Q: What does r2SCAN give for CoMn (Pm$\bar{3}$m) (uniaxially strained by +1.5% along [001])?
A: The average volume per atom is 11.6 Å³ per atom.

Task: estimate the WC result for AgAsCa (I4$_1$md).
Answer: average volume per atom 23.1 Å³ per atom
In the lab, AgAsCa (P-62m) shows a volume of 21.32 Å³/atom (diffraction).

Q: What does r2SCAN give for AlInTe$_2$ (Cm)?
A: The average volume per atom is 32.8 Å³ per atom.

Q: What does r2SCAN give for orthorhombic BaSi$_2$ (Pnma)?
A: The average volume per atom is 29.5 Å³ per atom.
In experiments on it, the volume is 29.03 Å³/atom (diffraction).

Q: What does GFN1-xTB (tight binding) give for Ge3C2 (I-4m2)?
A: The average volume per atom is 15.9 Å³ per atom.

Q: What does PET-OMAD-S (machine-learned potential) give for Al$_3$Ru$_2$ (I4/mmm)?
A: The average volume per atom is 13.4 Å³ per atom.

Task: estimate the PET-OMat-S+D3(BJ) (machine-learned potential) result for BGaIn$_2$P$_4$ (Pmm2).
Answer: average volume per atom 20.1 Å³ per atom

Task: estimate the vdW-DF-cx result for Cl$_3$Na (R$\bar{3}$m) (uniaxially strained by +0.5% along [1$\bar{1}$00]).
Answer: average volume per atom 29.5 Å³ per atom

Task: estimate the r2SCAN result for Fe$_6$MnNi (Pmm2).
Answer: average volume per atom 11.9 Å³ per atom

Task: estimate the PBEsol result for AgAuBa (C2/m).
Answer: average volume per atom 27.5 Å³ per atom

Q: What does MACE-MPA-0 (machine-learned potential) give for AgAlTe$_2$ (Amm2)?
A: The average volume per atom is 32.2 Å³ per atom.
Experiment gives AgAlTe2 (I-42d) a volume of 29.31 Å³/atom (diffraction).

Task: estimate the CHGNet 0.3.0 (machine-learned potential) result for AgCu$_3$Sr$_4$ (Pmm2) (uniaxially strained by +0.5% along [100]).
Answer: average volume per atom 29.6 Å³ per atom

Task: estimate the HSE06 result for FeP$_4$Ru (P2/m) (+1% equibiaxial strain in (001)).
Answer: average volume per atom 13.5 Å³ per atom

Q: What does optPBE-vdW give for Co$_2$P$_2$Ti (I4/mmm)?
A: The average volume per atom is 12.3 Å³ per atom.

Q: What does HSE06 give for Al$_2$In$_4$Sr$_3$ (C2/m)?
A: The average volume per atom is 29.2 Å³ per atom.

Task: estimate the HSE06 result for In$_2$Pd$_6$Sc (P$\bar{6}$2m).
Answer: average volume per atom 16.7 Å³ per atom